Computed values

Within DFT (PBEsol), YPtPdIn [F-43m] is found to have a volume per atom of 18.8 Å3/atom.
hexagonal calcium gold arsenide CaAuAs [P6̄m2] was studied in MACE-MPA-0 (machine-learned potential), where its volume per atom equals 23.0 Å3/atom.
monoclinic Hf₂Zr₄Pt₃AuNi₂Al₆ [Cm] was studied in HSE06 hybrid DFT, where its volume per atom equals 17.1 Å3/atom.
monoclinic calcium tantalum oxide Ca₂Ta₂O₇ [C2/m] was studied in DFT (PBEsol), where its volume per atom equals 15.9 Å3/atom. In experiments on Ca2Ta2O7 (Fd-3m), the volume is 12.67 Å³/atom (diffraction).